Calculated properties

bütschliite K$_{2}$Ca(CO$_{3}$)$_{2}$ by r2SCAN+D4 → calculated least direct gap 5.18 eV
NaInO$_{2}$ (sodium indate) (R$\bar{3}$m), at the r2SCAN geometry by DD-RSH-CAM with spin-orbit coupling → calculated least direct gap 5.18 eV [experiment: band gap 3.9 eV (rhombohedral delafossite, powder, diffuse reflectance spectroscopy)]
Rb$_{4}$Ge(P$_{2}$Se$_{6}$)$_{2}$ (Pca2$_{1}$) by AM05 (remark: it relaxed far from the starting structure) → calculated least direct gap 1.60 eV
RhSi (P21/c) by r2SCAN0 → calculated least direct gap 1.51 eV
SnGeS3 (P21/c), on the r2SCAN+rVV10 structure by G₀W₀@r2SCAN → calculated least direct gap 2.72 eV [experiment: band gap 2.23 eV]
rhombohedral antimony triiodide, after r2SCAN+rVV10 structural relaxation by G₀W₀@r2SCAN → calculated least direct gap 3.00 eV [experiment: band gap 2.2 eV]
Ni$_{2}$Mo$_{3}$O$_{8}$ (P6$_{3}$mc) by HSE06+D3 (remark: D3 may have made this false) → calculated least direct gap 2.84 eV
franklinite (zinc ferrite) by r2SCAN+rVV10 → calculated least direct gap 1.29 eV [experiment: smallest direct gap 2.3 eV (spinel, optical)]